Compound & Symmetry & Case & experiment & Functional & Remark & Result \\
\hline
Cd4Al6O12S & I-43m & neutral He interstitial, 46-atom cell, from the pure elements & - & HSE06 hybrid DFT & doubtful: it includes the strain energy of another functional's geometry & formation energy 0.4 eV \\
Ni2CuIn & I-4m2 & neutral Ni vacancy (site 2 of 2), 32-atom cell & - & HSE06 hybrid DFT & - & density of electronic states g(E) within roughly 0.4 eV on either side of the Fermi level 0.375 states/eV per atom \\
(110) UNi2In surface & Fm-3m & 4.5 Å film & - & DFT (PBEsol) & - & electron work function 3.2 eV \\
Mn7Fe9 & Pm-3m & Zn(Mn) (site 3 of 3), 1 in 14 & - & DFT (PBEsol) & - & cell length a 5.555 angstrom; mean dopant–neighbour distance over the 8 closest atoms 2.457 angstrom; relative change in volume per atom 0.303 % \\
(001) ZrGa2Al3 surface & C2/c & 15.6 Å film & - & DFT-LDA & - & electron work function 4.1 eV \\
InGa4P2Sb3 & R3m & - & - & DFT-LDA & - & density of electronic states g(E) within roughly 0.2 eV on either side of the Fermi level 0.038 states/eV per atom \\
CsMgBr3 & P63/mmc & (10-10) surface, 13.1 Å film & - & HSE06 hybrid DFT & - & average nearest-neighbor distance 2.882 angstrom; slab thickness between the outermost nuclei 10.96 angstrom; minimum atomic pair distance r_min 2.643 angstrom \\
MoP & I41md & - & MoP (P-6m2): volume = 14.35 Å³/atom (diffraction) & DFT (PBEsol) & - & V/N 14 Å³/atom \\
K2Sr2Ge2O7 & P-3 & - & - & DFT (PBEsol) & - & V/N 18 Å³/atom \\
MgCu8In3 & Cm & - & - & HSE06 hybrid DFT & - & density of electronic states g(E) within roughly 0.4 eV on either side of the Fermi level 0.296 states/eV per atom \\
MAX-phase Ta2GaC & - & Re(Ta), 1 in 16 & - & r2SCAN meta-GGA & - & cell length a 3.113 angstrom; unit-cell edge length c 13.42 angstrom; mean dopant–neighbour distance over the 3 closest atoms 2.134 angstrom; relative change in volume per atom -0.615 % \\
(11-20) AuCoS2 surface & P63/mmc & 6.6 Å film & - & DFT-LDA & doubtful: it includes the strain energy of another functional's geometry & surface energy σ 1.2 J/m^2 \\
Nb4W3Mo4 & C2/m & - & - & HISS & - & density of electronic states g(E) within roughly 0.4 eV on either side of the Fermi level 0.441 states/eV per atom \\
MoPd3 & I4/mmm & - & - & DFT (PBEsol) & - & computed electronic band gap 0.0 eV \\
LaScPd6 & P4/mmm & - & - & optB88-vdW & - & density of electronic states g(E) within roughly 0.4 eV on either side of the Fermi level 0.489 states/eV per atom \\
rock-salt yttrium phosphide & - & H(i)⁰, 32-atom cell, Y-rich & - & MS1 & doubtful: it includes the strain energy of another functional's geometry & formation energy 0.7 eV \\
(100) LaIrGe2Si surface & I4mm & 8.8 Å film & - & r2SCAN meta-GGA & - & computed electronic band gap 0.0 eV \\
RuRh5Pd2 & I4/mmm & Rh(Pd)⁰, 32-atom cell, from the pure elements & - & MACE-MPA-0 (machine-learned potential) & - & formation energy 0.0 eV \\
fergusonite lanthanum niobate & - & Mo(La), 1 in 4 & undoped LaNbO4 (monoclinic fergusonite, C2/c): band gap = 4.35 eV (powder, UV-vis diffuse reflectance) & r2SCAN meta-GGA & - & computed widest DOS gap near the Fermi level EF 1.931 eV; computed highest occupied to lowest unoccupied eigenvalue gap 1.652 eV \\
(11-20) CaZnSi surface & P63/mmc & 8.4 Å film & - & r2SCAN+rVV10 & - & electron affinity χ 3.3 eV \\
(001) FeCo5Ga6 surface & Immm & 6.0 Å film & - & DFT (PBEsol) & doubtful & spin polarization near the Fermi level -47.93 % \\
alpha-tin selenide & - & Al(Sn), 1 in 16 & undoped SnSe (orthorhombic, Pnma): band gap = 0.9 eV & DFT (PBEsol) & - & computed widest DOS gap near the Fermi level EF 0.418 eV; computed highest occupied to lowest unoccupied eigenvalue gap 0.000 eV \\
(001) RhPt2 surface & I41/amd & 11.6 Å film & - & r2SCAN+rVV10 & - & electron work function 5.6 eV \\
Sc5S6 & C2/m & In substituting for Sc (site 3 of 3), 1 in 15 & - & r2SCAN meta-GGA & - & cell length a 6.407 angstrom; cell parameter along the b axis 11.06 angstrom; unit-cell edge length c 6.448 angstrom; mean dopant–neighbour distance over the 6 closest atoms 2.712 angstrom; relative change in volume per atom 2.936 % \\